Calculated properties

According to PBE+D3(BJ), antimony sulfide in C2/m (-4.5% axial strain in the [100] direction) has a V/N of 23.7 Å3/atom. In experiments on unstrained Sb2S3 (Pnma), the volume is 24.37 Å³/atom (diffraction). According to DFT (r2SCAN), Mo<sub>2</sub>W<sub>5</sub>N<sub>7</sub> in P-6m2 (-1% axial strain in the [0001] direction) has a V/N of 10.2 Å3/atom. At the PBE+D3(BJ) level, AlB5P6 in Amm2 shows a V/N of 16.3 Å3/atom. At the MACE-MPA-0 (machine-learned potential) level, barium metaniobate in P4/mmm shows a V/N of 14.8 Å3/atom. In experiments on BaNb2O6 (P21/c), the volume is 13.86 Å³/atom (diffraction). At the PET-OMat-S (machine-learned potential) level, CsCl-type cesium iodide shows a V/N of 51.1 Å3/atom. In experiments on CsI (Pm-3m), the volume is 47.62 Å³/atom (diffraction). According to GFN1-xTB (tight binding), SnSi<sub>5</sub>C<sub>6</sub> in P3m1 has a V/N of 11.6 Å3/atom. According to DFT-PBE, Na<sub>3</sub>InSe<sub>2</sub> in Pmmm (P = 2 GPa) (remark: doubtful: the k-mesh, or the interpolation on it, may be too coarse) has a V/N of 29.4 Å3/atom. According to DFT-PBEsol, VSeO4 in P21/c (no spin) has a V/N of 12.4 Å3/atom. At the DFT-PBEsol level, Ag<sub>3</sub>Pt in Pm-3m shows a V/N of 16.1 Å3/atom. According to MACE-MPA-0 (machine-learned potential), CoAl<sub>3</sub> in Imm2 has a V/N of 13.8 Å3/atom. At the DFT (r2SCAN) level, rock salt chromium nitride (remark: not the ground state; doubtful) shows a V/N of 9.2 Å3/atom. Measurements on it find a volume of 8.92 Å³/atom (diffraction). At the rev-vdW-DF2 level, WTe2 in R3m shows a V/N of 25.7 Å3/atom. At the PET-OMat-S (machine-learned potential) level, Ca3LaSi8 in P-4m2 shows a V/N of 21.2 Å3/atom. According to MEAM (force field), Fe2Ni in Cmcm (remark: doubtful: it relaxed to a cell whose proportions differ from the given one's by over 8%) has a V/N of 11.6 Å3/atom. According to PET-MAD-S 1.6+D3(BJ) (machine-learned potential), InGa3O6 in R3 has a V/N of 10.3 Å3/atom. At the SevenNet-0 (machine-learned potential) level, Al<sub>2</sub>In<sub>4</sub>NSb<sub>5</sub> in P3m1 shows a V/N of 30.7 Å3/atom.